DFT results

At the PBEsol+DMFT level, the Ta-V-Ti-Ga compound TaVTi4Ga2 [No. 139] shows a largest local d moment surviving at long times in the paramagnet of 1.247 μB, a max. instantaneous d moment of 2.199 μB and a QP mass enhancement of 1.639.

According to PET-OMAD-S (machine-learned potential), NbSi2C3 [I-4m2] has an E_f of 0.0 eV/atom.

At the QSGW level, gallium tantalum oxide (GaTaO4) [No. 65] (uniaxial ε_[100] = +3%, ε_⊥ = 0) shows a calculated direct band gap of 4.555 eV.

According to PBEsol+DMFT, the Ta-Ti-W compound TaTiW [No. 74] has a largest local d moment surviving at long times in the paramagnet of 0.139 μB, a max. instantaneous d moment of 1.603 μB and a QP mass enhancement of 1.061.

At the LDA level, TlScGeF6 [No. 149] (remark: doubtful) shows an electron effective mass of 1.90 m_e.

At the r²SCAN level, Hg6S3SeTe2 [P3m1] (remark: without LO-TO splitting) shows a highest optical phonon frequency at Γ of 268 cm⁻¹.

According to HSE06, Ga2In2S5Se [No. 5] (-1.5% [100] uniaxial strain) (remark: without LO-TO splitting) has a highest optical phonon frequency at Γ of 358 cm⁻¹.

At the optB88-vdW level, KCsH2S2 [No. 6] (+2% equibiaxial strain in (100)) shows an E_strain of 1.757 meV atom⁻¹ and a mean in-plane normal stress in the tension-positive convention of 0.497 GPa.

According to PBEsol, zinc tantalum vanadium oxide (Zn3TaVO8) [No. 36] has a direction-averaged hole mass m_h (harmonic mean) of 1.786 m_e, an isotropic shear modulus μ (Hill approximation) of 40.94 GPa, an E_Hill of 110.1 GPa, a frequency of the highest optical mode at Γ in the computed cell of 866.8 cm⁻¹, an energy of mixing ΔE_mix (reference states: Zn3V2O8 and Zn3Ta2O8, both in space group Cmce) of -0.678 meV atom⁻¹ and a ν_VRH of 0.344.

According to HSE06, GaB7N8 [P3m1] has a calculated band gap of 6.3 eV.

At the r²SCAN level, Heusler AlRu2Nb (+1% equibiaxial strain in (001)) shows a crystal density of 9.056 g cm⁻³, an average nearest-neighbour interatomic distance of 2.677 Å, a smallest first-neighbour distance of ruthenium of 2.677 Å, a longest Ru–neighbour distance in the first coordination sphere of 2.677 Å and a strain perpendicular to the (001) plane of -0.660 %.

At the r²SCAN level, the In-Tl-Bi compound InTlBi2 [No. 122] shows a density of electronic states g(E) within roughly 0.2 eV on either side of the Fermi level of 0.126 states/eV per atom.

According to r²SCAN, the Pt-Cu compound PtCu3 [No. 194] has a compression modulus of 187 GPa.

According to r²SCAN, xenotime YPO4 [I41/amd] has an average volume per atom of 12 Å^3/atom. Experiment gives it a volume of 11.94 Å³/atom (diffraction).

According to r²SCAN, Cu2GeSeTe2 [No. 36] has a frequency of the highest optical mode at Γ in the computed cell of 229.3 cm⁻¹.

At the PET-OMAD-S (machine-learned potential) level, yttrium tin sulfide (Y2SnS) [No. 166] (in the Y2GeS lattice) shows a lowest zone-centre optic mode frequency (negative when imaginary) of 155.7 cm⁻¹.